First-principles data

| Compound | Symmetry | Case | Method | Remark | Result | measured |
|---|---|---|---|---|---|---|
| PdAu4Sn | C2/m | +0.75% biaxial strain in the (010) plane | BEEF-vdW | - | volume 19 Å³ per atom | - |
| V2MoAu | P4/nmm | - | DFT-PBEsol | - | near-Fermi-level density of states (DOS, window half-width ≈ 0.2 eV) 0.773 states/eV per atom; VRH shear modulus G 72.72 GPa; VRH-averaged elastic modulus E 195.9 GPa; elastic modulus C11 340.3 GPa; elastic modulus C12 151.1 GPa; elastic modulus C13 163.8 GPa | - |
| HfPdCuIn | F-43m | - | DFT-PBEsol | - | elastic modulus C44 79.20 GPa; νH 0.371 | - |
| ordered NaInSe0.5Te1.5 | C2 | - | optPBE-vdW | without LO-TO splitting | top zone-centre optical mode 185 cm-1 | - |
| Ba2As2O7 | Imma | - | DFT-PBEsol | - | harmonic average of the effective mass of holes over crystal directions 1.365 m0; VRH shear modulus G 75.90 GPa; VRH-averaged elastic modulus E 192.5 GPa; νH 0.268; isotropic aggregate VP 6.215 km s⁻¹ | - |
| Ti3RuCN | Imm2 | - | MACE-MPA-0 (machine-learned potential) | - | E_form -0.8 eV atom⁻¹ | - |
| LiYTe2 | P3m1 | - | DFT-r2SCAN | - | CBM effective mass 0.65 m0 | - |
| Pt2NiAl | P4/mmm | - | HSE12 | - | minimum optical phonon frequency ω_min at the Γ point (imaginary modes negative) 92.35 cm-1 | - |
| Cs2AgCl7 | I4/mmm | +1.6% [001] uniaxial strain | DFT-r2SCAN | - | minimum optical phonon frequency ω_min at the Γ point (imaginary modes negative) 36.17 cm-1 | - |
| Sc2O2Se | P-3m1 | - | DFT-PBEsol | - | harmonic average of the effective mass of holes over crystal directions 0.452 m0; VRH shear modulus G 75.02 GPa; VRH-averaged elastic modulus E 190.4 GPa; elastic modulus C11 224.5 GPa; elastic modulus C12 95.86 GPa | - |
| Ba2GeTe2F2 | P-4m2 | - | PBEsol+SOC | - | computed minimum direct band gap 1.090 eV | - |
| In3GaAl3P7 | R3m | - | DFT-PBEsol | doubtful | static dielectric constant κ 12 | - |
| MgCd6SeTe6 | R3m | - | PET-OMat-S+D3(BJ) (machine-learned potential) | - | E_form -0.5 eV atom⁻¹ | - |
| ScZrRhCu | F-43m | at 6 gigapascals | DFT-HSE06 | - | near-Fermi-level density of states (DOS, window half-width ≈ 0.2 eV) 0.565 states/eV per atom; mean carrier speed at the Fermi energy 4.844 10⁵ m/s | - |
| BN | P-6m2 | - | r2SCAN+rVV10 | - | volume 9 Å³ per atom | BN (F-43m): volume 5.91 Å³/atom (diffraction) |
| FrKBr2 | R-3m | - | DFT-r2SCAN | - | CBM effective mass 0.37 m0 | - |